Task: estimate the HSE result for SnP2O7 (P-1).
Answer: electronic permittivity 2.53, refractive index 1.59, birefringence 0.016, reflectance below the gap 0.052 and electronic polarisability 10.9 Å³ per formula unit

Task: estimate the r2SCAN and r2SCAN+rVV10 result for SnAg2TeS2 (Cmc21, #36).
Answer: electronic permittivity 9.03, ionic permittivity 2.85, refractive index 3.00, birefringence 0.231, reflectance below the gap 0.251 and electronic polarisability 27.9 Å³ per formula unit

Q: What does r²SCAN give for Er2OS2 (P21/c)?
A: The electronic permittivity is 5.78, the ionic permittivity is 10.6, the refractive index is 2.40, the birefringence is 0.087, the reflectance below the gap is 0.170 and the electronic polarisability is 13.7 Å³ per formula unit.

Q: What does r²SCAN give for intermetallic TaFeRuGa (F-43m, #216)?
A: The electronic permittivity is 31.7, the ionic permittivity is 23.6, the refractive index is 5.63, the birefringence is 0.000, the reflectance below the gap is 0.488 and the electronic polarisability is 11.9 Å³ per formula unit.

Q: What does HSE give for tantalum molybdenum oxide (TaMo2O6) (P42nm, #102)?
A: The electronic permittivity is 7.76, the refractive index is 2.79, the birefringence is 0.105, the reflectance below the gap is 0.222 and the electronic polarisability is 17.6 Å³ per formula unit.

Q: What does r2SCAN and r2SCAN+rVV10 give for indium gallium telluride (InGaTe3) (Cc, #9)?
A: The electronic permittivity is 9.61, the ionic permittivity is 3.70, the refractive index is 3.10, the birefringence is 0.172, the reflectance below the gap is 0.262 and the electronic polarisability is 29.7 Å³ per formula unit.

Q: What does r²SCAN give for KSrPO4 (Pnma) (remark: has imaginary modes)?
A: The electronic permittivity is 2.69, the refractive index is 1.64, the birefringence is 0.002, the reflectance below the gap is 0.059, the electronic polarisability is 8.45 Å³ per formula unit and the highest polar longitudinal frequency is 1101 cm-1.

Task: estimate the r²SCAN result for Li8SiO6 (P63cm).
Answer: electronic permittivity 2.62, ionic permittivity 4.16, refractive index 1.62, birefringence 0.008, reflectance below the gap 0.056 and electronic polarisability 11.1 Å³ per formula unit

Q: What does r²SCAN give for BaVO3Cl (Pnma)?
A: The electronic permittivity is 3.81, the ionic permittivity is 8.87, the refractive index is 1.95, the birefringence is 0.281, the reflectance below the gap is 0.104 and the electronic polarisability is 11.8 Å³ per formula unit.

As measured, LaNbO4 (C2/c) has a refractive index of 2.105 (at 589 nm, middle principal value).
Q: What does HSE give for tetragonal lanthanum niobate?
A: The electronic permittivity is 4.06, the refractive index is 2.01, the birefringence is 0.043, the reflectance below the gap is 0.113 and the electronic polarisability is 10.2 Å³ per formula unit.

Task: estimate the r2SCAN and r2SCAN+rVV10 result for Sr3Si2As4 (C2/c, #15).
Answer: electronic permittivity 8.43, ionic permittivity 5.94, refractive index 2.90, birefringence 0.153, reflectance below the gap 0.238 and electronic polarisability 40.9 Å³ per formula unit

In experiments on KCdCl3 (Pnma), the refractive index is 1.7 (powder, at 589 nm, least principal value, grain immersion in white light).
Task: estimate the r2SCAN and r2SCAN+rVV10 result for potassium cadmium trichloride (KCdCl3) (Pnma, #62).
Answer: electronic permittivity 3.00, ionic permittivity 4.07, refractive index 1.73, birefringence 0.045, reflectance below the gap 0.072 and electronic polarisability 12.0 Å³ per formula unit

Task: estimate the r2SCAN and r2SCAN+rVV10 result for Cs6OCl4 (R-3c, #167).
Answer: electronic permittivity 2.69, ionic permittivity 4.00, refractive index 1.64, birefringence 0.001, reflectance below the gap 0.059 and electronic polarisability 35.4 Å³ per formula unit

Task: estimate the r²SCAN result for WAgSbO6 (P-31c, #163).
Answer: electronic permittivity 5.11, ionic permittivity 14.5, refractive index 2.26, birefringence 0.337, reflectance below the gap 0.150 and electronic polarisability 16.8 Å³ per formula unit

Task: estimate the r2SCAN and HSE06 result for AgPdSn2F11 (C2/m) (remark: has imaginary modes).
Answer: electronic permittivity 2.40, refractive index 1.55, birefringence 0.021, reflectance below the gap 0.046, electronic polarisability 17.1 Å³ per formula unit and highest polar longitudinal frequency 664 cm-1

Q: What does r2SCAN and r2SCAN+rVV10 give for SnGeTe2 (Pnma, #62) (remark: has imaginary modes)?
A: The electronic permittivity is 14.9, the refractive index is 3.86, the birefringence is 0.608, the reflectance below the gap is 0.347, the electronic polarisability is 26.4 Å³ per formula unit and the highest polar longitudinal frequency is 183 cm-1.

Task: estimate the HSE result for Mo2SeS3 (P3m1, #156).
Answer: electronic permittivity 11.7, refractive index 3.42, birefringence 1.447, reflectance below the gap 0.300 and electronic polarisability 20.9 Å³ per formula unit

Task: estimate the r²SCAN result for AgSrSF (P4/nmm, #129).
Answer: electronic permittivity 4.69, ionic permittivity 16.6, refractive index 2.16, birefringence 0.231, reflectance below the gap 0.135 and electronic polarisability 9.92 Å³ per formula unit

Q: What does r²SCAN give for strontium bismuth oxide (SrBiO3) (C2/m, #12)?
A: The electronic permittivity is 7.09, the refractive index is 2.66, the birefringence is 0.134, the reflectance below the gap is 0.206, the electronic polarisability is 12.5 Å³ per formula unit and the highest polar longitudinal frequency is 562 cm-1.

As measured, CuInSe2 (I-42d) has an electronic permittivity of 8.1. As measured, CuInSe2 (chalcopyrite, I-42d) has a refractive index of 2.8 (at 600 nm).
Q: What does HSE give for copper indium diselenide (CuInSe2) (I-42m, #121)?
A: The electronic permittivity is 6.45, the refractive index is 2.54, the birefringence is 0.006, the reflectance below the gap is 0.189 and the electronic polarisability is 15.8 Å³ per formula unit.

Q: What does r²SCAN give for cesium hexafluorohafnate (Cs2HfF6) (P-3m1, #164)?
A: The electronic permittivity is 2.23, the ionic permittivity is 5.05, the refractive index is 1.49, the birefringence is 0.024, the reflectance below the gap is 0.039 and the electronic polarisability is 12.2 Å³ per formula unit.

Task: estimate the r2SCAN and HSE06 result for TlCr3S5 (C2/m).
Answer: electronic permittivity 8.71, ionic permittivity 11.1, refractive index 2.95, birefringence 0.218, reflectance below the gap 0.244 and electronic polarisability 29.7 Å³ per formula unit

Task: estimate the r2SCAN+U+rVV10 and PBEsol+U result for tungsten oxytrichloride (WOCl3) (P42/mnm, #136) (remark: has imaginary modes).
Answer: electronic permittivity 4.41, refractive index 2.10, birefringence 0.340, reflectance below the gap 0.126, electronic polarisability 14.1 Å³ per formula unit and highest polar longitudinal frequency 828 cm-1

Task: estimate the HSE result for Ag5VO4F2 (Amm2).
Answer: electronic permittivity 4.39, refractive index 2.10, birefringence 0.090, reflectance below the gap 0.125 and electronic polarisability 21.8 Å³ per formula unit